Computed values

Compound & Space group & Theory & Result & lab value \\
\hline
Y4Al5Si6 & Cmc21 & DFT (r2SCAN) & DOS(EF) 0.38 per eV per atom & - \\
Ba₂Ce₂O₅ & C2/m & r2SCAN+U & distance to the convex hull 35 meV/atom; crystallographic density Dx 6.10 g/cc & - \\
Au₂La₅NRh & Cmc2₁ & DFT (r2SCAN) & resistivity–mean free path product along the worst axis 66.4 ×10⁻¹⁶ Ω m² & - \\
L12 Au₃Pd & Pm-3m & DFT (r2SCAN) & bandgap calculated with spin–orbit coupling (SOC) 0.00 eV & - \\
F₈GdNaPd₂ & I422 & DFT (r2SCAN) & saturation magnetic polarisation Js 0.50 T & - \\
CrO₆ScTe & P-31c & r2SCAN+U & DOS effective mass md* of the conduction band 2.3 m_e; conduction-band effective DOS at 300 K 8.8e+19 per cm³; separation between the lowest conduction band and the next one of the same spin 0.00 eV; effective mass of holes 4.2 m_e; mdh* 5.2 m_e; valence band effective density of states Nv at 300 K 2.9e+20 per cm³ & - \\
SeTa₂ & C2/m & hybrid DFT (HSE06) & bandgap calculated with spin–orbit coupling (SOC) 0.00 eV & SeTa2 (P4/nmm): band gap 0 eV (a metal, no gap) \\
Ag₃AuSr & Cmcm & DFT (r2SCAN) & resistivity–mean free path product along the worst axis 19.2 ×10⁻¹⁶ Ω m² & - \\
Al₅Y & P6₃22 & DFT (r2SCAN) & number of 4d electrons per yttrium atom in filled states 2.4; occupied Y 4d band center relative to the Fermi level -2.28 eV; number of 3p electrons per aluminum atom in filled states 2.1; occupied Al 3p band center relative to the Fermi level -3.80 eV & - \\
InMg₄Ni & Immm & DFT (r2SCAN) & plasma frequency 4.46 eV; r.m.s. Fermi speed 7.22 ×10⁵ m/s; ρλ 19.4 ×10⁻¹⁶ Ω m²; min. plasma freq. 3.97 eV; maximum plasma frequency 4.82 eV; resistivity–mean free path product along the best axis 16.5 ×10⁻¹⁶ Ω m² & - \\
HfNiRhSn & F-43m & DFT (r2SCAN) & PDOS(EF) of hafnium 5d orbitals per eV per atom of Hf 0.60; PDOS(EF) of nickel 3d orbitals per eV per atom of Ni 0.83; PDOS(EF) of rhodium 4d orbitals per eV per atom of Rh 0.49; PDOS(EF) of tin 5s orbitals per eV per atom of Sn 0.028; PDOS(EF) of tin 5p orbitals per eV per atom of Sn 0.34 & - \\
C18H24I2 & P-1 & r2SCAN+rVV10 & number of 2p electrons per carbon atom in filled states 3.1; number of 1s electrons per hydrogen atom in filled states 0.7; barycentre of the filled part of the H 1s band referenced to the valence band edge Ev -4.80 eV; number of 5p electrons per iodine atom in filled states 5.1; barycentre of the filled part of the I 5p band referenced to the valence band edge Ev -0.90 eV & - \\